First-principles data

DFT (PBEsol) predicts that PrTiGe [P4/nmm] has a unit-cell parameter a of 4.044 Å, a cell parameter along the c axis of 7.752 Å, a mass density of 6.846 g/cm³, a mean nearest-neighbour distance of 2.792 Å, a distance from titanium to the closest atom in its first coordination shell of 2.679 Å and a longest Ti–X distance (X = first-shell neighbor) of 2.860 Å. Measurements on PrTiGe (P4/nmm) find a = 4.136, c = 7.913 Å (powder X-ray diffraction).